DFT results

Q: What does r2SCAN meta-GGA give for BaFe(CO3)2 in R-3?
A: The volume is 12 Å³ per atom.

Task: estimate the r²SCAN+rVV10 result for Zr2CO2 in R-3m.
Answer: volume 14 Å³ per atom

Q: What does DFT (PBE) give for NaMnFeH7 in R3m?
A: The volume is 10 Å³ per atom.

Task: estimate the r2SCAN meta-GGA result for Na2Mn(SO4)F2 in C2/c.
Answer: volume 12 Å³ per atom

Task: estimate the r²SCAN+rVV10 result for Gd8O8Br3 in C2/m.
Answer: volume 20 Å³ per atom

Task: estimate the r²SCAN+rVV10 result for UMnSbN in P4/nmm.
Answer: volume 19 Å³ per atom

Q: What does r2SCAN meta-GGA give for copper iron sulfide in P-42m?
A: The volume is 18 Å³ per atom.
In the lab, CuFeS2 (I-42d) shows a volume of 18.22 Å³/atom (diffraction).

Q: What does r²SCAN+U give for MnV6O7 in P-3m1?
A: The volume is 11 Å³ per atom.

Q: What does r2SCAN meta-GGA give for Mn3Ir3Ge2B in P-62m?
A: The volume is 13 Å³ per atom.

Q: What does r2SCAN meta-GGA give for CaMgZnAs2 in P-3m1?
A: The volume is 22 Å³ per atom.

Q: What does r²SCAN+rVV10 give for tantalum dioxychloride in Pnma?
A: The volume is 18 Å³ per atom.

Q: What does r²SCANh give for Ba2TiSnO6 in Fm-3m?
A: The volume is 13 Å³ per atom.

Task: estimate the r2SCAN meta-GGA result for Y2Be2O5 in Pc.
Answer: volume 11 Å³ per atom

Task: estimate the r2SCAN meta-GGA result for Eu2(CN2)F2 in P-3m1.
Answer: volume 17 Å³ per atom

Task: estimate the DFT-LDA result for Sc2ZrFe in Cmcm.
Answer: volume 19 Å³ per atom

Q: What does r²SCAN+rVV10 give for Zr4Sb5 in P63/mcm?
A: The volume is 23 Å³ per atom.